- TaV2C2 (Immm): r2SCAN density of states within about 0.2 eV of the Fermi level 0.455 states/eV per atom
- Mg6CdAl (P4/mmm), lattice fixed to that of Mg6InAl: PBEsol density of states within about 0.2 eV of the Fermi level 0.403 states/eV per atom
- CuCoAl2 (P4/mmm): HLE17 density of states within about 0.2 eV of the Fermi level 0.497 states/eV per atom, mean Fermi velocity 5.030 10⁵ m/s
- beta-WB (Cmcm), [010] axis strained by +1.6%, remaining dimensions unchanged: PBEsol density of states within about 0.2 eV of the Fermi level 0.418 states/eV per atom, mean Fermi velocity 6.442 10⁵ m/s, energy relative to the unstrained cell 4.252 meV/atom, uniaxial stress, positive in tension 8.053 GPa
- HfNbPtS6 (P3m1), under biaxial strain of -1.5% in the (0001) plane: TASK density of states within about 0.2 eV of the Fermi level 0.229 states/eV per atom
- Pd2AgCu2In (P-6m2): PBEsol density of states within about 0.2 eV of the Fermi level 0.357 states/eV per atom
- Ni2Si (P6_3/mmc), lattice fixed to that of Pd2Si: AM05 density of states within about 0.2 eV of the Fermi level 0.791 states/eV per atom, largest spin moment on one atom 0.000 μB
- SnTe (P6_3/mmc): r²SCAN+rVV10 density of states within about 0.2 eV of the Fermi level 0.159 states/eV per atom, mean Fermi velocity 6.322 10⁵ m/s
- ZrNi2Sb (P63/mmc): PBEsol density of states within about 0.2 eV of the Fermi level 0.743 states/eV per atom, shear modulus (Hill average) 68.98 GPa, Young's modulus (Hill average) 181.6 GPa, elastic constant C11 269.8 GPa, elastic constant C12 147.6 GPa, elastic constant C13 109.3 GPa
- PtFeP2 (P21/m), on the lattice of RuFeP2: PBEsol density of states within about 0.2 eV of the Fermi level 0.555 states/eV per atom
- Mn3FeAl4 (P4/mmm): TASK density of states within about 0.2 eV of the Fermi level 0.644 states/eV per atom, spin polarisation near the Fermi level -57.12 %, largest spin moment on one atom 3.316 μB
- Fe2AlB2 (Cmmm): r2SCAN density of states within about 0.2 eV of the Fermi level 0.169 states/eV per atom, spin polarisation near the Fermi level 31.22 %, largest spin moment on one atom 1.626 μB; vs lab value: ordered moment 1 μB (orthorhombic AlFe2B2 type, powder, for Fe, magnetometry)
- SiC (P-4m2), -1% biaxial strain in the (001) plane: N12 density of states within about 0.2 eV of the Fermi level 0.174 states/eV per atom, energy relative to the unstrained cell 2.528 meV/atom, mean in-plane stress, positive in tension -3.860 GPa
- PrRhNiGeSb (P4/nmm), on the lattice of PrRhNiSnSb: PBEsol density of states within about 0.2 eV of the Fermi level 2.151 states/eV per atom, spin polarisation near the Fermi level 73.24 %, largest spin moment on one atom 2.005 μB
- HfZrB4 (P6/mmm), -3% biaxial strain in the (10-10) plane, other dimensions held: HISS density of states within about 0.2 eV of the Fermi level 0.082 states/eV per atom, energy relative to the unstrained cell 42.24 meV/atom, mean in-plane stress, positive in tension -24.23 GPa
- Co3Cu (P-6m2), under biaxial strain of -0.8% in the (0001) plane: LDA density of states within about 0.2 eV of the Fermi level 1.003 states/eV per atom, mean Fermi velocity 2.743 10⁵ m/s, spin polarisation near the Fermi level -60.00 %, largest spin moment on one atom 1.547 μB
- EuAg2Si2 (I4/mmm), under biaxial strain of +1.6% in the (110) plane: MS-PBEl density of states within about 0.2 eV of the Fermi level 1.255 states/eV per atom, spin polarisation near the Fermi level 78.26 %, largest spin moment on one atom 6.478 μB
- Fe2CoPd (I4/mmm), on the lattice of Fe2CoNi: WC density of states within about 0.2 eV of the Fermi level 1.270 states/eV per atom, mean Fermi velocity 2.714 10⁵ m/s, spin polarisation near the Fermi level 19.26 %, largest spin moment on one atom 2.329 μB
- MgAg5 (C2/m): r2SCAN density of states within about 0.2 eV of the Fermi level 0.255 states/eV per atom
- Pt2FePd (Imm2), lattice fixed to that of Pt2FeCo: PBEsol density of states within about 0.2 eV of the Fermi level 1.080 states/eV per atom, mean Fermi velocity 3.253 10⁵ m/s, spin polarisation near the Fermi level -13.43 %, largest spin moment on one atom 2.950 μB
- TiNbSe2Te2 (P3m1): BEEF-vdW density of states within about 0.2 eV of the Fermi level 0.639 states/eV per atom
- HfZrS3 (C2/m), [100] axis strained uniaxially by +1.6%: MS1 density of states within about 0.2 eV of the Fermi level 0.446 states/eV per atom
- Re2IrNi3Ga2 (P-4m2), lattice fixed to that of Mn2IrNi3Ga2: r2SCAN density of states within about 0.2 eV of the Fermi level 1.006 states/eV per atom
- NiAg2CuIn2 (P3m1): OFR2 density of states within about 0.2 eV of the Fermi level 0.327 states/eV per atom